Simulation summary

compound; space group; system; theory; remark; result; experiment
Pd3Ni2CoFe6; C2/m, No. 12; -; PBEsol+SOC; -; "density of states within about 0.4 eV of the Fermi energy 0.843 states/eV per atom; largest local magnetic moment (spin contribution) 2.694 Bohr magnetons; largest orbital moment magnitude on any atom 0.065 Bohr magnetons"; -
Pd2TaHf3Si4; Cm, No. 8; -; MACE-MPA-0 (machine-learned potential); -; "aggregate shear-wave velocity VS 2.999 km s⁻¹; θD from the mean sound velocity 393.1 K"; -
SrCaSeTe; R3m, No. 160; -; PBEsol+D3; -; me* 0.35 m_0; -
Ga2AgCaSi; Imm2, No. 44; -; PBEsol; -; bulk modulus B0 73 GPa; -
KLiHgTe2; I-4m2; -; LDA; -; me* 0.07 m_0; -
rhombohedral BaBiO3; R-3; +1.12% shear strain between [1-100] and [0001]; r²SCAN; "doubtful: the cells may differ in a second way, such as a distortion that only some of them made, so their differences needn't come from the stated change; without LO-TO splitting"; maximum zone-center phonon frequency (no LO-TO splitting) 516 cm⁻¹; unstrained BaBiO3 (breathing-distorted perovskite, C2/m): highest zone-centre phonon 565 cm⁻¹ (Raman scattering)
Cd4Mg3S5Se2; R3m, No. 160; -; LDA; -; me* 0.14 m_0; -
HfMgN2; I-42d, No. 122; -; DD-RSH-CAM; -; calculated minimum direct energy gap 4.436 eV; -
Zn3Au2Sc3; P-62m, No. 189; -; HSE12s; -; calculated energy band gap 0.00 eV; -
CrMg2SO8; Amm2, No. 38; -; PBEsol; doubtful; mh* (harmonic average over directions) 1.900 m_0; -
AuSbSn; F-43m, No. 216; -; r²SCAN; -; enthalpy of formation 0.03 eV atom⁻¹; -
WAs2; C2/m, No. 12; -1.2% biaxial strain in the (010) plane; r²SCAN; -; "a 8.964 angstrom; unit-cell edge length b 3.383 angstrom; unit cell dimension c 7.622 angstrom; volumetric mass density 11.01 g/cm³; avg. NN distance rNN 2.526 angstrom; shortest center-to-vertex distance in the As coordination polyhedron 2.405 angstrom"; WAs2 (C2/m): a = 9.079, b = 3.318, c = 7.692 Å (on the paper's own axes)
SnCdAu2S3Se; Cm, No. 8; -; PBEsol; without LO-TO splitting; maximum zone-center phonon frequency (no LO-TO splitting) 339 cm⁻¹; -
AuPd; R-3m, No. 166; -; OFR2; -; "density of states within about 0.2 eV of the Fermi energy 0.681 states/eV per atom; average Fermi velocity 4.868 10⁵ m/s"; -
PtRuHfMg; F-43m, No. 216; -; PET-MAD-S 1.6 (machine-learned potential); -; enthalpy of formation -0.83 eV atom⁻¹; -
ilmenite-type ZnSnO3; R-3; +1.2% uniaxial strain along [0001]; HISS; -; frequency of the lowest Γ-point optical mode (negative values denote imaginary frequencies) 116.4 cm⁻¹; -
AlZr2; I4/mcm, No. 140; -; r²SCAN; without LO-TO splitting; maximum zone-center phonon frequency (no LO-TO splitting) 363 cm⁻¹; -
RbSi; P-62m, No. 189; -; r²SCAN; -; static k value 7.8; -
GeSi4C4Sn; I-4, No. 82; +1.5% uniaxial strain along [001]; PET-OMat-S+D3(BJ) (machine-learned potential); -; cell volume per atom 13.1 Å³ per atom; -
CsAg2CeCl6; R3; -; MACE-MPA-0 (machine-learned potential); -; frequency of the lowest Γ-point optical mode (negative values denote imaginary frequencies) 29.96 cm⁻¹; -
calcium ferrite-type Al2CaO4; -; -; optB86b-vdW; doubtful: it includes the strain energy of another functional's geometry; enthalpy of formation -3.30 eV atom⁻¹; Al2CaO4 (orthorhombic): formation enthalpy -2326 kJ/mol
Ta4SiC2Sb; P-6m2, No. 187; -; HSE06; doubtful: it includes the strain energy of another functional's geometry; enthalpy of formation -0.52 eV atom⁻¹; -
RuLi2Br6; R-3, No. 148; -; r2SCAN+rVV10; -; "volumetric mass density 4.482 g/cm³; avg. NN distance rNN 2.533 angstrom; a 6.506 angstrom; unit cell dimension c 18.02 angstrom; average of the 6 shortest interatomic distances from the Li site 2.669 angstrom"; -
Al6PAs2Sb3; P3m1, No. 156; -; PET-MAD-S 1.6 (machine-learned potential); -; enthalpy of formation -0.40 eV atom⁻¹; -